First-principles data

According to PBEsol, Ni10SnGe (C2/m) has an excess enthalpy over a mechanical mixture of Cmmm Ni5Sn and Cmmm Ni5Ge of 11.72 meV atom⁻¹, a ν_H of 0.341, a longitudinal wave velocity of the polycrystalline aggregate of 5.686 km s⁻¹, a polycrystalline transverse sound velocity of 2.794 km s⁻¹ and a Debye temperature (elastic) of 416.8 K.
According to PBEsol, alpha-Co (No. 194) has a mean atomic volume of 10.4 Å³ per atom. In the lab, Co (P63/mmc) shows a volume of 11.07 Å³/atom (diffraction).
According to PBEsol, AgRh4Ti5 (No. 123) has a lowest ω_opt(Γ) (< 0 if imaginary) of 46.32 1/cm.
At the HSE06 level, InGaBP3 (No. 44) (in the unit cell of InGaBAs3) shows a calculated band-gap energy of 1.18 eV.
According to PBEsol, Cr2FeCo3Ga2C2 (No. 69) has a net magnetization of 0.62 μB/atom.
According to HSE06+BSE, RbClF (No. 139) (in the unit cell of KClF) has a binding energy E_b of the lowest-energy direct exciton of 3.320 eV and a first bright exciton energy E_X of 3.969 eV.
According to PET-OMAD-S (machine-learned potential), L12 TiZn3 (Pm-3m) has a mean atomic volume of 14.3 Å³ per atom. In experiments on it, the volume is 15.20 Å³/atom (diffraction).
At the LDA level, BeCdHg3S5 (No. 160) shows a formation enthalpy of -0.43 eV/atom.
According to SevenNet-l3i5+D3(BJ) (machine-learned potential), Rb3Li2I5 (Immm) has a compression modulus of 16 GPa.
According to HSE06, Pb5S4Te (No. 166) ((11-20) biaxial strain, ε = -1%) has a mean atomic volume of 27.7 Å³ per atom.
According to RPA@r2SCAN, IrCuZnAl (No. 119) has a formation enthalpy of -0.40 eV/atom.
At the PBEsol level, α-ThSi2-type LaGe2 (No. 141) (under uniaxial strain of +1% in the [001] direction) (remark: without LO-TO splitting) shows a top zone-centre optical mode of 219 1/cm.
At the r²SCAN level, Zr2PtIrSi2 (Pmn21) shows a mean atomic volume of 16.2 Å³ per atom.
According to rVV10, Ti3SSe5 (P3m1) has a mass density of 4.790 g/cm3, an avg. NN distance r_NN of 2.551 Å, a lattice parameter a of 3.554 Å, a unit-cell parameter c of 18.08 Å and an average Ti-site bond length (6 nearest neighbors) of 2.560 Å.
According to HSE06, SiO2 (R32) (at 20 GPa) has a mean atomic volume of 12.0 Å³ per atom. In experiments on SiO2 (P3221) at ambient pressure, the volume is 13.03 Å³/atom (diffraction).
According to HSE06, Cr2O (No. 164) (remark: not the ground state; doubtful) has a calculated band-gap energy of 0.00 eV.
At the r²SCAN level, Mg3GeN (No. 221) shows a lowest ω_opt(Γ) (< 0 if imaginary) of 166.2 1/cm.
According to optB86b-vdW, PbB2SO2F2 (Cm) (remark: doubtful: the cell and its end members may not have kept one structure) has an excess enthalpy over a mechanical mixture of P31m PbB2O3F2 and P31m PbB2S3F2 of 42.14 meV atom⁻¹.
According to r2SCAN+D3(BJ), chalcopyrite AgGaSe2 has a formation enthalpy of -0.52 eV/atom. Experimentally, AgGaSe2 (I-42d) has a formation enthalpy of -239.4 kJ/mol (298 K, EMF).
According to SevenNet-0 (machine-learned potential), AgCuAsO4 (No. 82) (under +4.5% shear between [100] and [001]) has a lowest ω_opt(Γ) (< 0 if imaginary) of 20.67 1/cm.
According to LDA, Cu2MgO4 (No. 141) (remark: doubtful: it includes the strain energy of another functional's geometry) has a formation enthalpy of -1.21 eV/atom.
At the r²SCAN level, K2Li2ZrSe4 (No. 21) shows a mass density of 3.200 g/cm3, an avg. NN distance r_NN of 2.778 Å, a lattice parameter a of 6.191 Å, a lattice parameter b of 13.56 Å, a unit-cell parameter c of 6.168 Å and a mean bond length at the K site for 16-fold coordination of 3.884 Å.
According to PBEsol, NbRu2Cu (No. 225) has a mass density of 10.69 g/cm3, an avg. NN distance r_NN of 2.625 Å, a lattice parameter a of 6.063 Å and an average Cu-site bond length (8 nearest neighbors) of 2.625 Å.
According to PBEsol, NbCu (No. 10) has an electronic density of states near the Fermi level (within about 0.4 eV) of 0.822 states/eV per atom and a highest zone-center phonon frequency of the computed cell of 281.2 1/cm.